Q: What does r2SCAN meta-GGA give for Zr₃CN₂ (C2/m, No. 12) (ordered C2/m structure with 50% unlike-atom pairs)?
A: The mean atomic volume is 12.4 Å³/atom.

Q: What does MACE-MPA-0 (machine-learned potential) give for TiSiC₂ (P6₃mc, No. 186) (+0.8% uniaxial deformation along [0001])?
A: The mean atomic volume is 11.6 Å³/atom.

Q: What does DFT (PBE) give for Al₂BiLaO₆ (R32, No. 155)?
A: The mean atomic volume is 11.2 Å³/atom.

Q: What does DFT-LDA give for NiNbSi (F4̄3m, No. 216)?
A: The mean atomic volume is 14.4 Å³/atom.

Q: What does DFT-LDA give for In₃ZrN₄ (Pm3̄m, No. 221)?
A: The mean atomic volume is 12.4 Å³/atom.

As measured, Li2O (Fm-3m) has a volume of 8.18 Å³/atom (diffraction).
Q: What does DFT (PBE) give for α-Li₂O?
A: The mean atomic volume is 8.2 Å³/atom.

When AlScO3 (Pnma) is measured, the volume is 9.30 Å³/atom (293 K, diffraction).
Task: estimate the DFT (PBEsol) result for AlScO₃ (R32, No. 155) (ordered R3 structure with 43% unlike-atom pairs).
Answer: mean atomic volume 10.0 Å³/atom

Task: estimate the PET-OMAD-S (machine-learned potential) result for Ga₃AsSb₂ (Imm2, No. 44) (-2.4% uniaxial deformation along [100]).
Answer: mean atomic volume 26.1 Å³/atom

Q: What does DFT (PBE) give for SnCSi6 (R3m)?
A: The mean atomic volume is 19.1 Å³/atom.

Task: estimate the DFT (PBEsol) result for FeCdO₂ (P4/mmm, No. 123).
Answer: mean atomic volume 11.4 Å³/atom

Task: estimate the DFT (PBE) result for SnZnN₂ (F4̄3m, No. 216).
Answer: mean atomic volume 14.1 Å³/atom

Experimentally, TiN (Fm-3m) has a volume of 9.51 Å³/atom (diffraction).
Task: estimate the r2SCAN meta-GGA result for TiN.
Answer: mean atomic volume 9.5 Å³/atom

Q: What does r2SCAN meta-GGA give for In4Ga2AsSb5 (P3m1)?
A: The mean atomic volume is 32.0 Å³/atom.

Task: estimate the rev-vdW-DF2 result for LaAgNCl (R3m, No. 160).
Answer: mean atomic volume 20.3 Å³/atom

As measured, unstrained Se (P3121) has a volume of 27.26 Å³/atom (diffraction).
Q: What does PBE+D3(BJ) give for t-Se (ε_biax = -2% in the (0001) plane)?
A: The mean atomic volume is 23.7 Å³/atom.

Experiment gives WO3 (P21/c) a volume of 13.22 Å³/atom (diffraction).
Q: What does rSCAN give for WO₃ (Pm3̄m, No. 221)?
A: The mean atomic volume is 13.8 Å³/atom.